## AuIn2Sn2 (C2/m), (001) surface, 19.1 Å film
PBE results
surface energy per unit area: 0.3 J/m2

## B-tantalum pentoxide
PBEsol results
theoretical maximum bandgap in the neighbourhood of the Fermi energy: 3.098 eV
theoretical HOMO-LUMO energy gap ΔEHL: 3.098 eV
experiment: Ta2O5 (Amm2): band gap = 4.0 eV (powder, diffuse reflectance)

## CdBe3SSe3 (R3m), neutral Se-on-S antisite, 32-atom cell, from the pure elements
MACE-MPA-0 (machine-learned potential) results
formation energy E_f: 0.4 eV

## Sr2ScVO6 (I4/m, No. 87), (1 0 0) facet, slab thickness = 8.3 Å
PBEsol results
theoretical VBM–CBM gap: 1.6 eV

## ScInGeSiO7 (P1, No. 1)
PBEsol results
transverse elastic wave velocity in the polycrystal: 3.466 km s⁻¹
Debye temperature derived from elastic moduli: 502.1 K

## Hf3Ti2Ga3 (P6_3/mcm, No. 193), Ti(Ga)[0], 32-atom supercell, referenced to the pure elements
LDA results
formation energy E_f: 1.6 eV

## Sn9Pb3O16 (C222, No. 21)
optB86b-vdW results
theoretical VBM–CBM gap: 0.3 eV

## FeCoPt (Imm2, No. 44)
PBE results
net magnetization: 1.6 μB per atom